DFT results

PBEsol predicts that neutral Rh on the Hf site (RhHf) in YHf2Rh3 in P4/mmm, #123 (cell size N_atoms = 24) has a density of states N(E) averaged over approximately EF ± 0.4 eV of 0.714 states/eV per atom.
r2SCAN+SOC gives neutral Mg on the La site (MgLa) in MgLaNi2Si2 in P-3m1, #164 (cell size N_atoms = 24) a density of states N(E) averaged over approximately EF ± 0.4 eV of 0.525 states/eV per atom.
vdW-DF3-opt1 predicts that Mo replacing Nb (MoNb) in Hf4NbC5 in I4/m, #87 (1 in every 4 substituted) has a density of states N(E) averaged over approximately EF ± 0.4 eV of 0.249 states/eV per atom.
OFR2 gives Re replacing Ta (ReTa) in D022 tantalum trialuminide (1 in every 9 substituted) a density of states N(E) averaged over approximately EF ± 0.4 eV of 0.244 states/eV per atom.
AM05 gives a neutral Co interstitial in Ba3Co4Ge4 in I-43m (33-atom cell) a density of states N(E) averaged over approximately EF ± 0.4 eV of 0.835 states/eV per atom.
PBEsol predicts that a sheet of SnSb3Te6 (remark: doubtful) has a density of states N(E) averaged over approximately EF ± 0.4 eV of 0.361 states/eV per atom.
PBEsol gives Ga replacing Si (GaSi) in Fe5Si in Cmmm, #65 (1 in every 6 substituted) a density of states N(E) averaged over approximately EF ± 0.4 eV of 0.955 states/eV per atom, a spin polarization near the Fermi level of 18.82 %, a M_tot per cell of 52.91 μ_B and a maximum site-projected spin moment of 2.236 μ_B.
BEEF-vdW predicts that Cu replacing Ni (CuNi) in MnFe2Ni in P4mm, #99 (1 in every 9 substituted) (remark: doubtful: the cells may be in different spin or electronic states, so their differences needn't come from the stated change) has a density of states N(E) averaged over approximately EF ± 0.4 eV of 1.255 states/eV per atom, a spin polarization near the Fermi level of 2.12 %, a M_tot per cell of 31.93 μ_B and a maximum site-projected spin moment of 2.171 μ_B.
BEEF-vdW gives Cu3Au-type Mn3Ge a density of states N(E) averaged over approximately EF ± 0.4 eV of 1.106 states/eV per atom, a spin polarization near the Fermi level of -26.26 % and a maximum site-projected spin moment of 2.394 μ_B. When it is measured, the ordered moment is 0.87 μB (powder, for Mn, saturation magnetisation per Mn).
HISS gives neutral interstitial N (N_i) in Hf4ZnN2 in P2_1/m, #11 (cell size N_atoms = 28) a density of states N(E) averaged over approximately EF ± 0.4 eV of 0.202 states/eV per atom.
PBEsol predicts that a neutral Mg vacancy (next to 12 Mg) in Mg7Sc in I4/mmm (72-atom cell) has a density of states N(E) averaged over approximately EF ± 0.4 eV of 0.571 states/eV per atom.
N12 gives Mn replacing Ti (MnTi) (12-fold site) in Ti5Te4 in I4/m, #87 (x_Mn = 20%) a density of states N(E) averaged over approximately EF ± 0.4 eV of 0.757 states/eV per atom, a spin polarization near the Fermi level of 10.67 %, a M_tot per cell of 1.606 μ_B and a maximum site-projected spin moment of 1.915 μ_B.
optB88-vdW gives Zr replacing Hf (ZrHf) in Hf2GaN in R-3m, #166 (1 in every 14 substituted) a density of states N(E) averaged over approximately EF ± 0.4 eV of 0.351 states/eV per atom.
r2SCAN gives Na replacing Ir (NaIr) in Nb3Ir in Pm-3n, #223 (1 in every 8 substituted) a density of states N(E) averaged over approximately EF ± 0.4 eV of 0.764 states/eV per atom.
r2SCAN+D3(BJ)+SOC predicts that NbW7 in R-3m, #166 has a density of states N(E) averaged over approximately EF ± 0.4 eV of 0.365 states/eV per atom.
rSCAN gives HfZr2Ti5N8 in R3m, #160 a density of states N(E) averaged over approximately EF ± 0.4 eV of 0.393 states/eV per atom.